Calculations on OsGa15Si8Te8 [#5] with r²SCAN+rVV10 yield a bulk modulus of 60 GPa.
With r²SCAN+rVV10, we obtain for Ag3Sn2Ge3P6 [I-43m] a volume of 21 Å³/atom. As measured, it has a volume of 20.26 Å³/atom (diffraction).
With r²SCAN+rVV10, we obtain for Hg7Cd8MoSe8S8 [P1] a volume of 27 Å³/atom.
Calculations on MnVO4 [Imma] (u: Mn 0) with r²SCAN+U with 0 eV on Mn yield a η_OER of 0.77 V, a ΔG_O* − ΔG_OH* of 2.00 eV and a ΔG_OH* of 1.12 eV.
With r²SCAN+rVV10, we obtain for FeZrF6 [R-3] a formation energy per atom of -3.4 eV/atom.
With DFT (r2SCAN), we obtain for the (13-1) W3Al2GeSi3 surface [#5] a γ_surf of 2.1 J m-2.
With DFT (r2SCAN), we obtain for Pd8Ge2Sb [#12] a bulk modulus of 148 GPa.
Calculations on the bismuth magnesium oxide BiMgO3 [#146] with r²SCAN+rVV10 yield a shear modulus of 60 GPa and an E-modulus of 155 GPa.
With r²SCAN+rVV10, we obtain for Pd8AuBi2 intermetallic [#12] a bulk modulus of 149 GPa.
With hybrid DFT (HSE06), we obtain for the sodium gadolinium oxide NaGdO2 [#141] a calculated bandgap energy of 5.5 eV.
With DFT (r2SCAN), we obtain for a (10-12)-oriented surface of Zr4Re3 intermetallic [#191] a γ_surf of 2.3 J m-2.
With DFT (r2SCAN), we obtain for a (310)-oriented surface of CaCu4Sn2 intermetallic [#140] a molecular CO2 adsorption energy (DFT, r2SCAN) of -1.82 eV.
With hybrid DFT (HSE06), we obtain for Cu2TcCl6 [R-3] a calculated Eg^dir of 1.93 eV.
With DFT (r2SCAN), we obtain for Sc2NiGa8 [P4/mmm] a net magnetization of 0.0 μ_B/atom.
With DD-RSH-CAM, as a correction to r²SCAN+rVV10, we obtain for the (100) BiSbS3 surface [#62] an E_vac − E_VBM (DD-RSH-CAM) of 5.72 eV and an EA (DD-RSH-CAM) of 4.20 eV.
Calculations on Li2Ni3SnO8 [C2/m] with r²SCAN+U yield a maximum local magnetic moment of 0.98 μ_B, a saturation magnetisation μ_0M_s of 0.16 T and a FM stabilisation energy against the most favourable competing order of 4 meV per magnetic atom.